Computed values

r²SCAN+rVV10 run on RbHgInI4 (C2/m) finished: volume = 45.3 Å³ per atom
r²SCAN run on CuSY3 (Pnma) finished: volume = 24.4 Å³ per atom
r²SCAN run on Pd8TiV2 (C2/m) finished: volume = 14.7 Å³ per atom
r²SCAN run on Al2Ir3La5 (I213) finished: volume = 25.2 Å³ per atom
r²SCAN+rVV10 run on BaTeO3 (P21/c) finished: volume = 17.8 Å³ per atom; vs experiment: BaTeO3 (P21/m): volume 18.76 Å³/atom (diffraction)
r²SCAN run on Al4Au3Cu4 (I4/mmm) finished: volume = 14.1 Å³ per atom
r²SCAN+U run on La4Co3MnO12 (P-1) finished: volume = 11.7 Å³ per atom
r²SCAN run on Al2Ti4Zn5 (P2/m) finished: volume = 15.6 Å³ per atom
r²SCAN run on In3Mg3Pd2Pt (P-62m) finished: volume = 18.4 Å³ per atom
r²SCAN run on Bi2Hf6W (P-62m) finished: volume = 22.4 Å³ per atom
r²SCAN+U+rVV10 run on Cl4MgV (P2/m) finished: volume = 21.8 Å³ per atom
r²SCAN run on LiRuF6 (R-3) finished: volume = 12.3 Å³ per atom
r²SCAN run on WFe5 (P4/mmm) finished: volume = 12.2 Å³ per atom
r²SCAN run on AgCaSn (Imm2) finished: volume = 24.6 Å³ per atom
r²SCAN+rVV10 run on K2PrInI6 (R3) finished: volume = 46.8 Å³ per atom
r²SCAN+rVV10 run on Li3Ag2SnBr8 (R3m) finished: volume = 26.6 Å³ per atom